compound & space group & system & expt. & functional & remark & result \\
\hline
LaTaO4 & Pbca, orthorhombic & - & - & r2SCAN meta-GGA & - & electron band mass 0.59 m₀ \\
W6IrRh & Pm-3, cubic & - & - & r2SCAN+SOC & - & cell volume per atom 15.5 Å^3/atom \\
Zr4HfAlN6 & C2/m, monoclinic & -1% biaxial strain parallel to (001) & - & HSE06 hybrid DFT & - & cell volume per atom 12.6 Å^3/atom \\
Ag2SbGaTe4 & C2, monoclinic & - & - & HSE06 hybrid DFT & - & E_f -0.18 eV per atom \\
Sc3Ga2Al3P8 & Cmm2, orthorhombic & - & - & DFT (PBEsol) & - & E_f -0.60 eV per atom \\
B3 TiC & - & - & - & RPA@r2SCAN & - & energy relative to the rock-salt phase 724.0 meV/atom \\
NaTaO3 & Fd-3m & - & NaTaO3 (perovskite, Pnma): band gap 4.0 eV (powder, solid-state synthesis at 850 °C) & HSE06@PBE & - & computed minimum direct energy gap 4.627 eV \\
CuGaCl4 & I-4, tetragonal & - & - & r2SCAN meta-GGA & - & C33 24.00 GPa; C44 11.45 GPa; VRH Poisson's ratio 0.217; longitudinal acoustic velocity (polycrystalline average) 2.564 km/s; polycrystalline transverse sound velocity 1.542 km/s; Debye temperature from elastic constants 173.6 K \\
C2N2S & Pbca, orthorhombic & +2% biaxial strain parallel to (100) & unstrained C2N2S (Pbca): volume 18.88 Å³/atom (diffraction) & PET-OMat-S+D3(BJ) (machine-learned potential) & - & cell volume per atom 17.5 Å^3/atom \\
double perovskite LiLa2RuO6 & - & [100] axis strained uniaxially by +1% & - & HSE06 hybrid DFT & - & computed VBM–CBM gap 2.28 eV \\
Mg4Hg2STe5 & P3m1 & at 2 GPa & - & TM & - & cell volume per atom 24.3 Å^3/atom \\
RbLi2BrCl2 & Immm & +1.6% uniaxial strain along [010], other dimensions held & - & HSE06 hybrid DFT & - & mean nearest-neighbour distance 2.618 angstrom; shortest Rb nearest-neighbour distance 3.468 angstrom; maximum distance from Rb to its first-shell neighbors 3.483 angstrom \\
SrMnSb2 & P4/nmm, tetragonal & -0.75% biaxial strain parallel to (001) & - & DFT (PBEsol) & - & computed VBM–CBM gap 0.00 eV \\
HfFe2 & Fd-3m & - & - & r2SCAN-L & - & cell volume per atom 14.2 Å^3/atom \\
TaCo & Pm-3m, cubic & - & - & DFT-LDA & not the ground state & density of electronic states g(E) within roughly 0.2 eV on either side of the Fermi level 1.445 states/eV per atom; average band velocity magnitude at E_F 3.727 10⁵ m/s; highest spin moment of any atom 0.000 μ_B \\
ZrSiC2 & P3m1, trigonal & -1.5% biaxial strain parallel to (0001) & - & DFT-LDA & doubtful: the gap is so narrow that the bands may be crossed or inverted & computed VBM–CBM gap 0.09 eV \\